{"formula": "monoclinic CeAs₅", "sg": "P2₁/m, no. 11", "case": "at p = 3 GPa", "xc": "HISS", "magnetic moment [μB/atom]": 0.17}
{"formula": "orthorhombic MnW₅", "sg": "Cmmm, no. 65", "xc": "DFT (PBEsol)", "magnetic moment [μB/atom]": 0.21}
{"formula": "tetragonal Cu₄Ni₃Mo", "sg": "P-4m2, no. 115", "xc": "r2SCAN meta-GGA", "magnetic moment [μB/atom]": 0.24}
{"formula": "orthorhombic TlFe₂Te₃", "sg": "Cmcm, no. 63", "case": "90° spin-spiral state", "xc": "HSE06 hybrid DFT", "magnetic moment [μB/atom]": 0.00}
{"formula": "Heusler Co₂MnGe", "case": "+1.6% (001) biaxial strain, out-of-plane dimension fixed", "xc": "TASK", "remark": "doubtful: the run may have ended in a false, metastable or unconverged electronic or spin state", "magnetic moment [μB/atom]": 1.35, "observed": "unstrained Co2MnGe (Fm-3m): saturation moment per atom 1.25 μB (polycrystal, 4.2 K, magnetisation at 70 kOe)"}
{"formula": "VHg5Ag2", "sg": "I4/mmm", "xc": "GAM", "magnetic moment [μB/atom]": 0.41}
{"formula": "tetragonal FeNi", "sg": "P4₂/mmc, no. 131", "case": "Pmmm initial structure", "xc": "HSE06 hybrid DFT", "magnetic moment [μB/atom]": 1.85, "observed": "Fe0.5Ni0.5 (alloy, Fm-3m): saturation moment per atom 1.56 μB (single crystal, 300 K, disordered, volume magnetization)"}
{"formula": "rhombohedral NiCl₃", "sg": "R-3c, no. 167", "xc": "HSE06 hybrid DFT", "magnetic moment [μB/atom]": 0.25}